DFT results

[HSE06 hybrid DFT] La2Ga2Se (space group R-3m, No. 166): calculated E_gap = 0.00 eV
[HSE06 hybrid DFT] Ag2BeSiTe4 (space group I-4, No. 82): calculated E_gap = 1.70 eV
[DD-r2SCANH with spin-orbit coupling] CaIn10O16 (space group R3m): calculated E_gap = 3.27 eV
[G0W0 with spin-orbit coupling] beta-strontium carbodiimide (space group R-3m, No. 166): calculated E_gap = 5.50 eV
[HSE06 hybrid DFT] InSbS (space group C2/m, No. 12): calculated E_gap = 1.41 eV
[DD-RSH-CAM with spin-orbit coupling] CuMg2AlSe4 (space group I-42m, No. 121): calculated E_gap = 3.65 eV
[r2SCAN meta-GGA] Ca5Al5Sb (space group P-6m2, No. 187): calculated E_gap = 0.00 eV
[HSE06 hybrid DFT] Cu2CdGeTeS3 (space group C2): calculated E_gap = 1.38 eV
[HSE06 hybrid DFT] Zr3AuO (space group Cmcm, No. 63): calculated E_gap = 0.00 eV
[G0W0 with spin-orbit coupling] Bi4MgTe7 (space group P-3m1): calculated E_gap = 0.32 eV
[r2SCAN meta-GGA] YIn5 (space group Cmmm): calculated E_gap = 0.00 eV
[HSE06 hybrid DFT] YAg3Se3 (space group P-31m, No. 162): calculated E_gap = 1.56 eV
[r2SCAN meta-GGA] A15 Nb3Ga (space group Pm-3n, No. 223): calculated E_gap = 0.00 eV; vs expt.: band gap 0 eV (a metal, no gap)
[HSE06+D3] SnSe (tin(II) selenide) (space group Pnma, No. 62): calculated E_gap = 0.82 eV; vs expt.: band gap 0.85 eV (300 K, infrared absorption edge)
[DD-RSH-CAM with spin-orbit coupling] SrAlGeF (space group P3m1): calculated E_gap = 1.14 eV
[DD-r2SCANH] ordered Sc0.25Al0.75N (space group Cm, No. 8): calculated E_gap = 5.81 eV